formula & symmetry & system & theory & remark & result & observed \\
\hline
cubic sodium monoxide & Pn-3m & using the Ag$_2$O cell parameters & vdW-DF-C09 & - & elastic constant C11 46.76 GPa; elastic constant C12 67.85 GPa; elastic constant C44 7.36 GPa & - \\
tetragonal ordered Hf$_{0.25}$Zr$_{0.25}$Ti$_{0.5}$O$_2$ & P422 & - & DFT-PBEsol & doubtful & hole mass (harmonic mean over directions) 2.589 m_e & - \\
Ruddlesden–Popper Sr$_4$V$_3$O$_{10}$ & - & - & DFT (LDA) & - & magnetic moment 0.04 μB/atom & - \\
tetragonal SrCu$_2$S$_2$ & I4/mmm & - & PET-OMat-S (machine-learned potential) & - & lowest optical phonon at the zone centre (negative if imaginary) 77.92 cm⁻¹ & - \\
monoclinic Nb$_2$VRe & P2/m & uniaxially strained by -1% along [010] & DFT-PBEsol & - & volume 15.5 Å³/atom & - \\
LiBaScTeO6 & F-43m & - & LDA+U & - & electron effective mass 1.03 m_e & - \\
thortveitite-type dimanganese diphosphate & - & biaxially strained by -0.5% in the (100) plane & SevenNet-0 (machine-learned potential) & - & energy relative to the unstrained cell 0.325 meV/atom; mean in-plane stress, positive in tension -0.871 GPa & - \\
orthorhombic cadmium thioindate & Fmm2 & - & TPSS & - & calculated band gap 1.57 eV & CdIn2S4 (Fd-3m): band gap 2.35 eV (single crystal, room-temperature optical absorption) \\
trigonal InGa$_2$As$_3$ & P3m1 & - & DFT-PBEsol & - & density 5.404 g/cm³; mean distance to the nearest neighbour 2.495 Å; lattice constant a 4.089 Å; lattice constant c 20.33 Å; mean distance from the As site to its 4 nearest neighbours 2.518 Å & - \\
ordered Ge$_{0.5}$Sn$_{0.5}$SSe & - & sheet & DFT-HSE06 & - & calculated band gap 0.99 eV & - \\
C & Fd-3m & -1.5% biaxial strain in the (001) plane & DFT-r2SCAN & - & static dielectric constant 5.7 & unstrained C (diamond, Fd-3m): static permittivity 5.68 \\
Cd3PbS3Se & P3m1 & - & DFT-PBE & - & hole mass (harmonic mean over directions) 0.438 m_e & - \\